Computed values

| crystal | space group | case | observed | theory | average volume per atom [A^3/atom] |
|---|---|---|---|---|---|
| Mn5V4O12 | C2/c | - | - | PBEsol | 10.7 |
| cubic AlLaO3 | - | (001)-plane biaxial strain: -1% | unstrained AlLaO3 (Pm-3m): volume 11.08 Å³/atom (diffraction) | r2SCAN | 10.7 |
| TiMg2O4 | Imma | at p = 16 GPa | - | GAM | 10.0 |
| Zr5SSe9 | P3m1 | at p = 4.5 GPa | - | PET-OMAD-S+D3(BJ) (machine-learned potential) | 20.7 |